Simulation summary

DFT (PBEsol) run on ZrTiGe2O8 (Immm), neutral Ti-on-Zr antisite, 48-atom cell finished: average outward displacement of the defect's nearest neighbors = -0.099 Å, maximum displacement of a host atom from its unrelaxed position = 0.117 Å
DFT-LDA run on titanium dioxide(010) slab (Pnma, orthorhombic), film thickness 5.5 Å finished: electron affinity χ = 4.59 eV; vs expt.: TiO2 (rutile, P42/mnm): electron affinity 4 eV
DFT (PBE) run on SnMgAs2 (R3m, rhombohedral) (remark: doubtful) finished: density of electronic states g(E) within roughly 0.2 eV on either side of the Fermi level = 0.076 states/eV per atom
DFT (PBEsol) run on copper indium diselenide (R3m, rhombohedral), Ge_In, 1 of 7 replaced finished: cell parameter a = 4.069 Å, unit-cell parameter c = 20.04 Å, average distance from the dopant site to its 4 nearest neighbors = 2.673 Å, change in cell volume per atom = -0.069 %
DFT (PBEsol) run on AlGa2In3As6 (P-4m2, tetragonal) finished: cell parameter a = 4.150 Å, unit-cell parameter c = 17.68 Å
MS2 run on PbSiCSn (Cm, monoclinic) (remark: doubtful: it includes the strain energy of another functional's geometry) finished: ΔHf = 0.61 eV per atom
PET-MAD-S 1.6 (machine-learned potential) run on MoVN2 (P-6m2, hexagonal) finished: ΔHf = -0.94 eV per atom
DFT (PBEsol) run on SnSi5Ge6 (Pmm2, orthorhombic), Sb_Ge (site 4 of 4), 1 of 12 replaced finished: cell parameter a = 3.983 Å, b-axis lattice constant = 12.29 Å, unit-cell parameter c = 5.570 Å, average distance from the dopant site to its 4 nearest neighbors = 2.692 Å, change in cell volume per atom = 2.042 %
PET-OMAD-S (machine-learned potential) run on Li4I3Cl (Pm-3m, cubic) finished: B0 = 25 GPa
DFT (PBEsol) run on lithium arsenide(11-20) slab (P6/mmm, hexagonal), film thickness 11.3 Å finished: electron affinity χ = 3.19 eV
DFT-LDA run on cupric oxide(101) slab (P4_2/mmc, tetragonal), film thickness 7.7 Å finished: density of electronic states g(E) within roughly 0.2 eV on either side of the Fermi level = 0.723 states/eV per atom
r2SCAN+D3(BJ) run on Mg6TeSe5 (P31m) finished: mean atomic volume = 26.9 Å^3/atom
SevenNet-l3i5 (machine-learned potential) run on Pt2GeSi (Pmn2_1, orthorhombic) finished: mean atomic volume = 16.2 Å^3/atom
DFT-LDA run on titanium monoselenide(001) slab (Pnma, orthorhombic), film thickness 12.5 Å finished: density of electronic states g(E) within roughly 0.2 eV on either side of the Fermi level = 1.208 states/eV per atom
r2SCAN meta-GGA run on tricalcium tungstate (P2_1/c, monoclinic), Cl_O (site 3 of 3), 4.17% Cl doping finished: cell parameter a = 5.663 Å, b-axis lattice constant = 5.865 Å, unit-cell parameter c = 9.797 Å, mean dopant–nearest-neighbour distance = 2.534 Å, change in cell volume per atom = 3.093 %
r2SCAN meta-GGA run on In6P5As (C222, orthorhombic), Mg_In (next to 1 As and 3 P), 1 of 12 replaced finished: substitutional energy = 0.27 eV
DFT (PBE) run on zinc-blende cadmium selenide(110) slab, film thickness 13.2 Å finished: ionization potential (IP) = 5.70 eV; vs expt.: CdSe (wurtzite, P63mc): ionisation energy 6.62 eV ((110) face, photothreshold)
DFT (PBEsol) run on tantalum phosphide (P-6m2, hexagonal) finished: calculated energy band gap = 0.00 eV; vs expt.: TaP (I41md): band gap 0 eV (metallic, no gap)
DFT (PBEsol) run on SiSn (Pmma) finished: cell parameter a = 4.156 Å, b-axis lattice constant = 4.252 Å, unit-cell parameter c = 6.033 Å
PBE+D3(BJ) run on CdMg3 (Pm-3m, cubic) (remark: doubtful: it includes the strain energy of another functional's geometry) finished: ΔHf = -0.07 eV per atom; vs expt.: CdMg3 (P63/mmc): formation enthalpy -22.6 kJ/mol, or -0.0586 eV/atom (298 K)
r2SCAN+D3(BJ) run on Ga6Al2Te3Se3S2 (Pm, monoclinic) finished: mass per unit volume = 4.607 g/cm^3, average distance from each atom to its closest neighbor = 2.453 Å, cell parameter a = 6.625 Å, b-axis lattice constant = 3.838 Å, unit-cell parameter c = 16.39 Å, conventional unit cell angle β = 90.91 degrees
DFT (PBEsol) run on GaCu2BS4(100) slab (I-4, tetragonal), film thickness 5.1 Å finished: electron affinity χ = 4.69 eV
PBEsol+D3(BJ) run on GaAlPSb (P3m1), (11-20) surface, 8.2 Å film finished: calculated minimum vertical band gap = 1.259 eV
optB88-vdW run on Nb5HfN6 (C2/m, monoclinic) finished: density of electronic states g(E) within roughly 0.4 eV on either side of the Fermi level = 0.374 states/eV per atom
DFT (PBEsol) run on NbTaY2O8 (C2, monoclinic), V_Y^× (site 2 of 2), 24 atoms per supercell (remark: doubtful: the moment doesn't fit the electron count, so bands are partly filled on this k-mesh) finished: calculated widest DOS gap near the Fermi level EF = 3.558 eV, calculated gap between the highest occupied and lowest unoccupied levels = 0.000 eV
TPSS run on Al2InP3 (P3m1, trigonal), Sn_Al (site 1 of 2), 1 of 8 replaced finished: calculated widest DOS gap near the Fermi level EF = 0.863 eV, calculated gap between the highest occupied and lowest unoccupied levels = 0.000 eV
DFT (PBE) run on NbSiC2 (P3m1, trigonal), P_C (next to 3 Si), 1 of 16 replaced finished: substitutional energy = -0.33 eV
r2SCAN+rVV10 run on pyrite copper disulfide(001) slab, film thickness 5.7 Å finished: electron work function = 5.47 eV
r2SCAN meta-GGA run on LaSO (Cmce, orthorhombic) finished: cell parameter a = 13.27 Å, b-axis lattice constant = 5.951 Å, unit-cell parameter c = 5.945 Å, mass per unit volume = 5.291 g/cm^3, average distance from each atom to its closest neighbor = 2.293 Å, minimum interatomic distance = 2.100 Å; vs expt.: a = 13.215, b = 5.943, c = 5.938 Å (diffraction, on the paper's own axes)
r2SCAN meta-GGA run on 2H-gallium(II) sulfide, 2D sheet, 2L finished: calculated energy band gap = 2.40 eV; vs expt.: GaS (beta-GaS, hexagonal layered, P63/mmc): band gap 2.44 eV (few layers, 10.3 nm, spectroscopic imaging ellipsometry)
DFT-LDA run on AlGa2In2As5(11-20) slab (R3m, rhombohedral), film thickness 6.2 Å finished: ionization potential (IP) = 5.12 eV
DFT (PBEsol) run on willemite-II silicon nitride (I-43d, cubic), C_N, 1 of 16 replaced finished: cell parameter a = 6.481 Å, average distance from the dopant site to its 3 nearest neighbors = 1.822 Å, change in cell volume per atom = 1.192 %